DFT-LDA predicts that SnSiO4 (C2) (+2% biaxial strain in the (010) plane) has a lattice parameter a of 5.266 angstrom, a unit-cell parameter b of 9.126 angstrom, a unit cell dimension c of 8.870 angstrom, a D_calc of 3.285 g/cm3, a nearest-neighbor distance averaged over all atoms of 1.690 angstrom and a minimum distance from Sn to its nearest neighbors of 1.903 angstrom.
rev-vdW-DF2 predicts that monoclinic ordered PbS₀.₂₅Se₀.₅Te₀.₂₅ (#6) has a cell volume per atom of 30 Å3/atom.
DFT (PBEsol) predicts that trigonal ordered In₀.₅Ga₀.₅P₀.₅Sb₀.₅ (#156) has a formation energy per atom of 0.0 eV atom⁻¹.
PET-OMat-S (machine-learned potential) predicts that trigonal CoZnO₂ (#156) (under biaxial strain of -3% in the (0001) plane) (remark: not the ground state) has a cell volume per atom of 12 Å3/atom.
LDA (VWN) predicts that 1T-titanium diselenide (1.5 GPa) has a N(E) within ~0.2 eV of E_F of 0.327 states/eV per atom and a mean magnitude of the group velocity on the Fermi surface of 4.460 10⁵ m/s.
DFT (PBE) gives a two-dimensional crystal of CuAlPBr (+0.5% equibiaxial in-plane strain) a computed band-gap energy of 0.0 eV.
DFT (r2SCAN) gives tetragonal cesium hexafluorovanadate(V) (#132) a total magnetic moment per atom of 0.0 μ_B/atom.
PET-OMat-S (machine-learned potential) gives hexagonal Fe₇Si₄ (#187) a compression modulus of 173 GPa.
DFT-LDA gives rhombohedral ordered Ga₀.₅Al₀.₅As₀.₅Sb₀.₅ (#160) a formation energy per atom of -0.2 eV atom⁻¹.
DFT (PBE) predicts that orthorhombic magnesium chromite (#36) (uniaxial strain ∥ [001]: +0.5%) has a computed minimum direct energy gap of 1.546 eV. Experimentally, MgCr2O4 (Fd-3m) has a band gap of 2.98 eV (nanostructure).
DFT (r2SCAN) gives Ca5ZnO6 (P-6m2) (+3% biaxial strain in the (0001) plane, other dimensions held) a nearest-neighbor distance averaged over all atoms of 2.248 angstrom, a minimum distance from Zn to its nearest neighbors of 2.121 angstrom and a largest Zn–ligand distance in the first coordination shell of 2.348 angstrom.
Tersoff (force field) gives hexagonal-diamond germanium (uniaxial strain ∥ [112̄0]: -1.5%) a strain energy of 2.320 meV per atom and a stress along the uniaxial loading direction (positive for tension) of -2.167 GPa.
HSE06@PBE gives trigonal lanthanum yttrium oxide (#156) (under biaxial strain of -0.5% in the (101̄0) plane) a computed band-gap energy of 5.9 eV.
PET-OMAD-S (machine-learned potential) predicts that trigonal VTi₂C₂N (#164) has a compression modulus of 276 GPa.
DFT (PBE) predicts that rock-salt aluminum nitride (3 GPa) has a conduction-band effective mass of 0.41 mₑ.
DFT (PBEsol) gives orthorhombic AlGa₂N₃ (#44) (under biaxial strain of +1% in the (001) plane) (remark: without LO-TO splitting) a maximum zone-center phonon frequency (no LO-TO splitting) of 687 cm-1.